Compound  Symmetry  System  observed  Theory  Remark  Result
tetragonal MgIr2Si  #123  -  -  r2SCAN  -  formation energy -0.63 eV/atom
monoclinic Al4Ge2O8(OH)F3  #7  -  -  an optimally tuned hybrid with spin-orbit coupling  -  computed band gap 8.07 eV
cinnabar CdTe  P3121  -  -  HSE06+D3  -  net magnetic moment 0.00 μB/atom
Ti4VO8  P1  (001) surface  -  r²SCAN+U+rVV10  -  surface energy 1.03 J/m2
orthorhombic ScCrB4  #55  -  -  r2SCAN  -  volume 9.0 Å³/atom
orthorhombic Ga2SiSe  #33  (3 2 0) slab  -  r2SCAN  may be polar  surface energy 0.67 J/m2
cubic V2WRe  #225  -  -  r2SCAN  -  volume 14.1 Å³/atom
Sr2CuTeO6  I4/m  -  -  HSE06  -  computed band gap 3.57 eV
monoclinic LaAsO3  #11  (1 0 -1) slab  -  the study of adsorption in HSE06+D4 (starting from r²SCAN's structures)  -  adsorption energy of OH by HSE06+D4 1.27 eV
Ti4Ge3Si  P21/m  -  -  a learned potential, at 300 K with vibrations, on a structure that the potential relaxed and DFT didn't  -  volume at 300 K with vibrations by a learned potential 15.74 Å³ per atom
tetragonal Zr4PdGa  #97  (2 1 1) slab  -  RPA, on RPBE's structures  -  adsorption energy of CO in the RPA -3.32 eV
hexagonal CaNi2Zn3  #191  (0001) slab, no spin  -  r2SCAN  -  surface energy 1.39 J/m2
PbCl2  Fm-3m  -  PbCl2 (Pnma): bulk modulus 34 GPa (powder, high-pressure XRD equation of state)  r²SCAN+rVV10  -  bulk modulus 45 GPa
monoclinic Dy3Er2S6  #12  -  -  r2SCAN  -  volume 22.3 Å³/atom
tetragonal Pr24Mg7Pd  #123  no spin  -  r2SCAN  4f levels left out  computed band gap 0.00 eV
tetragonal HgO  -  (1 0 1) slab  -  r2SCAN  perhaps lowered by a distortion  surface energy 0.18 J/m2
rhombohedral Y2(SO4)3  #167  (01-12) slab  -  r2SCAN  -  ionization energy 8.10 eV
triclinic Cd4Te6O13Cl6  #2  (0 0 1) slab  -  r²SCAN+rVV10  -  surface energy 0.35 J/m2
orthorhombic Pt3Ge2  #62  zinc interstitial  -  r2SCAN  with one Pt atom pushed out of its site, with the framework broken  binding energy of one added Zn atom -0.63 eV
monoclinic Ga24HfGe5O48  #10  -  -  r²SCANh  -  computed band gap with spin-orbit coupling 4.12 eV; density 5.83 g/cm³; energy above competing phases 13 meV/atom
trigonal ScHf2N3  #164  -  -  revTPSS  -  density 10.70 g/cm³; states at Fermi level 0.25 per eV per atom
TbCu2Ga3  P6/mmm  -  -  r2SCAN  -  shear modulus 61 GPa; Young's modulus 154 GPa
ScZrNi2Sn2  R3m  -  -  r²SCAN+rVV10  -  formation energy -0.71 eV/atom
antiferroelectric PbZrO3  -  -  -  BEEF-vdW  -  formation energy -2.51 eV/atom